## Mg4FeGaO7 in P63/mmc, no. 194
PBE+U results
largest spin moment on one atom: 4.330 μB

## CdZn4S5 in R3m, no. 160
SevenNet-l3i5+D3(BJ) (machine-learned potential) results
elastic constant C44: 20.29 GPa

## Ag4CuNiIn2 in Pmm2, no. 25
vdW-DF-C09 results
formation energy: 0.04 eV per atom

## NbWSi4 in C2/m
DFT-PBE results
formation energy: -0.41 eV per atom

## cuprite Cu2O
PBE+D3(BJ) results
remark: without LO-TO splitting
highest zone-center phonon: 644 cm⁻¹
observed: highest zone-centre phonon 605 cm⁻¹ (cuprite, single crystal, infrared reflectance with Kramers-Kronig transformation)

## Fe2CoNi in P4/mmm, +0.5% biaxial strain in the (001) plane
PW91 results
magnetic moment: 1.89 μB per atom

## rutile HfO2
r2SCAN0 results
calculated smallest direct gap: 6.771 eV
observed: HfO2 (phase not stated): smallest direct gap 5.9 eV

## GaAlAsSb in R3m, no. 160
DFT-PBE results
lowest optical phonon at the zone centre (negative if imaginary): 56.51 cm⁻¹

## In3AlGa2P6 in P31m, no. 157, -2% equibiaxial strain in (0001)
optB86b-vdW results
hole mass (harmonic mean over directions): 0.259 m_e

## GeSn2S3Se3, two-dimensional structure
DFT-r2SCAN results
remark: doubtful
ionization energy: 6.57 eV

## ScIn2GaO6 in R3
DFT (LDA) results
elastic constant C33: 255.7 GPa
elastic constant C44: 72.86 GPa
Poisson's ratio (Hill average): 0.329
longitudinal speed of sound in a polycrystal: 6.782 km/s
transverse speed of sound in a polycrystal: 3.425 km/s
elastic Debye temperature: 508.4 K

## PdGe in P63/mmc, no. 194
DFT-PBEsol results
density of states within about 0.2 eV of the Fermi level: 0.555 states/eV per atom

## Ga3P2As in I-4m2, no. 119
GFN1-xTB (tight binding) results
volume: 22.9 Å³ per atom

## PbCaSn2O6 in P4/mmm, no. 123
DFT-r2SCAN results
remark: doubtful
hole mass (harmonic mean over directions): 1.545 m_e

## marcasite-type RuSb2 in Pnnm, -0.75% biaxial strain in the (100) plane
DFT-PBEsol results
volume: 20.8 Å³ per atom
observed: unstrained RuSb2 (Pnnm): volume 21.05 Å³/atom (diffraction)

## InGaAl2Se6 in R3, no. 146, under +2.25% shear between [0001] and [1-100]
DFT-PBEsol results
energy relative to the unstrained cell: 0.876 meV/atom
shear stress: 0.569 GPa

## SnSiGe2 in Pmm2, no. 25, at a pressure of 4 GPa
DFT-PBE results
remark: without LO-TO splitting
highest zone-center phonon: 370 cm⁻¹

## Mg2SnCdO4 in Cm, no. 8, constrained to the Mg2SnGeO4 lattice
DFT-PBEsol results
mean distance to the nearest neighbour: 2.071 Å
mean distance from the Cd site to its 4 nearest neighbours: 2.218 Å

## CuPt-type InAlP2, +0.75% uniaxial strain parallel to [11-20]
DFT-PBE results
energy relative to the unstrained cell: 0.406 meV/atom
uniaxial stress, positive in tension: 0.743 GPa

## ScAlN2 in R-3m, no. 166
SevenNet-0 (machine-learned potential) results
volume: 10.0 Å³ per atom

## zinc-blende ZnS in F-43m, no. 216
GW (G0W0@PBE) results
calculated band gap: 3.26 eV
observed: band gap 3.68 eV (cubic, 298 K)

## anti-K2NiF4-type Ca4Bi2O
PET-OMAD-S (machine-learned potential) results
bulk modulus: 47 GPa

## InGa4Sb5 in I-4
DFT-r2SCAN results
electron effective mass: 0.02 electron masses

## hcp Co
DFT-r2SCAN results
volume: 10.6 Å³ per atom
observed: volume 11.07 Å³/atom (diffraction)